Calculated properties

According to PBE+D3(BJ), a (10-11)-oriented film of elemental antimony (thickness: approx. 11 Å) (remark: doubtful: a label or description may not fit the structure that was computed) has a DOS within ~0.2 eV of E<sub>F</sub> of 0.139 states/eV per atom.

At the BLYP level, the (0001) surface of intermetallic Rh<sub>3</sub>Al (space group P6<sub>3</sub>/mmc) (t<sub>film</sub> = 8.6 Å) shows a DOS within ~0.2 eV of E<sub>F</sub> of 1.181 states/eV per atom.

According to WC, the (11-20) surface of CoAg (space group R-3m) (9.5 Å film) has a DOS within ~0.2 eV of E<sub>F</sub> of 1.165 states/eV per atom, a spin polarisation in the vicinity of the Fermi level of -72.18 % and a highest spin magnetic moment among all atomic sites of 1.940 Bohr magnetons.

According to DFT (LDA), a (100) film of CaCO (about 9 Å thick) has a DOS within ~0.2 eV of E<sub>F</sub> of 0.538 states/eV per atom.

At the DFT (PBEsol) level, the (010) surface of intermetallic WMo<sub>2</sub> (space group Fmmm) (t<sub>film</sub> = 4.4 Å) shows a DOS within ~0.2 eV of E<sub>F</sub> of 1.030 states/eV per atom.

At the PBE+D4 level, an atomically thin sheet of Bi2Te3-type indium sesquitelluride (2L) shows a DOS within ~0.2 eV of E<sub>F</sub> of 0.375 states/eV per atom.

At the WC level, the (110) surface of lithium copper germanide Li<sub>2</sub>CuGe (space group F-43m) (t<sub>film</sub> = 8.5 Å) shows a DOS within ~0.2 eV of E<sub>F</sub> of 0.378 states/eV per atom.

At the r2SCAN+D3(BJ) level, the niobium molybdenum selenide NbMoSe<sub>4</sub> (space group Cm) shows a DOS within ~0.2 eV of E<sub>F</sub> of 0.541 states/eV per atom.

According to WC, L12 Fe3Pt (space group Pm-3m) has a DOS within ~0.2 eV of E<sub>F</sub> of 1.195 states/eV per atom, a Fermi-surface average of v<sub>F</sub> of 3.124 10⁵ m/s, a spin polarisation in the vicinity of the Fermi level of -29.42 % and a highest spin magnetic moment among all atomic sites of 2.578 Bohr magnetons. In the lab, it shows an ordered moment of 2.7 μB (for Fe).

At the DFT (r2SCAN) level, the (11-20) surface of molybdenum chromium nitride Mo<sub>3</sub>CrN<sub>4</sub> (space group P-6m2) (t<sub>film</sub> = 7.0 Å) (remark: doubtful) shows a DOS within ~0.2 eV of E<sub>F</sub> of 0.480 states/eV per atom.

At the DFT (PBEsol) level, the (110) surface of hafnium cobalt silicide HfCoSi (space group F-43m) (t<sub>film</sub> = 10.1 Å) shows a DOS within ~0.2 eV of E<sub>F</sub> of 0.894 states/eV per atom and a highest spin magnetic moment among all atomic sites of 0.000 Bohr magnetons.

According to DFT (PBEsol), the (11-20) surface of cobalt nickel silicide Co<sub>2</sub>NiSi<sub>6</sub> (space group P-3m1) (t<sub>film</sub> = 5.6 Å) has a DOS within ~0.2 eV of E<sub>F</sub> of 0.526 states/eV per atom.

At the DFT (PBE) level, the (11-20) surface of NiZnSe2 (space group R-3m) (7.2 Å film) shows a DOS within ~0.2 eV of E<sub>F</sub> of 0.732 states/eV per atom.

According to DFT (LDA), an atomically thin sheet of WCTe (space group Cmc2<sub>1</sub>) (3L) has a DOS within ~0.2 eV of E<sub>F</sub> of 0.530 states/eV per atom.

At the DFT (PBE) level, the (10-11) surface of intermetallic Pt<sub>3</sub>Pd<sub>2</sub> (space group R-3m) (t<sub>film</sub> = 4.8 Å) (remark: doubtful: the average over energy may be far from the value at the Fermi level itself, and can even change the other way) shows a DOS within ~0.2 eV of E<sub>F</sub> of 1.807 states/eV per atom.

At the PW91 level, the (010) surface of BaAu2PbO4 (space group C2/m) (5.7 Å film) shows a DOS within ~0.2 eV of E<sub>F</sub> of 0.614 states/eV per atom.